BaFeF4 (Cmc21) | r²SCAN+U | calculated density: 4.88 g/cm³ | E_compound − E_competing phases: -9 meV atom⁻¹; vs experiment: density 4.74 g/cm³
Cs2AcBr5 (Cmcm) | HSE06 hybrid DFT | calculated smallest direct gap: 5.25 eV
KCrTi2O6 (P2/m) | r²SCAN+U (remark: the magnetic order is undecided) | net spin moment: 0.0 μB per atom
Na4SrSI4 (P4/nmm) | r2SCAN meta-GGA | net spin moment: 0.0 μB per atom
Dy2ZnSb4 (P-4m2) | r2SCAN meta-GGA | cell volume per atom: 26 Å^3/atom
Mg2TeBr2 (R-3m) | vdW-DF-cx | cell volume per atom: 27 Å^3/atom
InVF3 (Pm-3m) | r²SCAN+U | calculated density: 5.04 g/cm³ | E_compound − E_competing phases: 61 meV atom⁻¹
Al3CrO6 (R-3) | r²SCAN+U | E_f: -3.1 eV atom⁻¹
Sc2Pt3Ge2 (Pbam) | r2SCAN meta-GGA | net spin moment: 0.0 μB per atom
MoS2 (P-3m1) | DFT (PBE) | net spin moment: 0.0 μB per atom
Ba2AgTeO6 (I4/mmm) | r2SCAN meta-GGA | E_f: -1.9 eV atom⁻¹
Pb2Ge5O12 (R-3) | r²SCAN+rVV10 | E_f: -1.7 eV atom⁻¹
LiNi4O4F (P4/nmm) | r²SCAN+U | E_f: -1.6 eV atom⁻¹
Na2SiN2 (Ibam) | PBEsol, on the structure from HSE06 | optical dielectric constant ε∞ (PBEsol): 3.7
KNO (P21/c) | PBEsol, Reuss's bound at 300 K | PBEsol Reuss bulk modulus KR at room temperature: 25.7 GPa
Rb2NaMoF6 (Fm-3m) | DFT (PBEsol) | cell volume per atom: 16 Å^3/atom; vs experiment: volume 16.08 Å³/atom (diffraction)